Simulation summary

Formula & Space group & System & Method & Remark & Maximum zone-center phonon frequency (no LO-TO splitting) [cm-1] & experimental value \\
\hline
NbNiSi & F-43m, No. 216 & - & PET-OMat-S (machine-learned potential) & without LO-TO splitting & 296 & - \\
CdI2-type magnesium iodide & P-3m1, No. 164 & - & CHGNet 0.3.0+D3(BJ) (machine-learned potential) & without LO-TO splitting & 165 & - \\
SrNi$_2$Sb$_2$ & P-4m2, No. 115 & - & MACE-MPA-0 (machine-learned potential) & without LO-TO splitting & 180 & - \\
AuLiGa & F-43m & - & PBEsol & without LO-TO splitting & 333 & - \\
HfSnS$_2$Se$_2$ & P3m1, No. 156 & at a pressure of 4 GPa & PBE+D3(BJ) & without LO-TO splitting & 344 & - \\
hcp elemental silver & P6$_3$/mmc, No. 194 & - & PBEsol & without LO-TO splitting & 196 & - \\
zinc-blende ZnTe & - & - & PBE & without LO-TO splitting & 168 & highest zone-centre phonon = 177 cm⁻¹ (zinc blende, single crystal, 300 K, off-resonance Raman) \\
ZrTa & R-3m & - & EAM (force field) & without LO-TO splitting & 165 & - \\
TiAlC$_2$ & P4/mmm, No. 123 & - & r²SCAN & without LO-TO splitting & 605 & - \\
InBNAs & P3m1, No. 156 & - & PBE & without LO-TO splitting & 887 & - \\
copper silver selenide & Cmcm, No. 63 & sheared by +5.4% between the [001] and [100] axes & MACE-MPA-0+D3(BJ) (machine-learned potential) & without LO-TO splitting & 238 & - \\
ZnSnSi2O7 & C2 & - & PBE & without LO-TO splitting & 1093 & - \\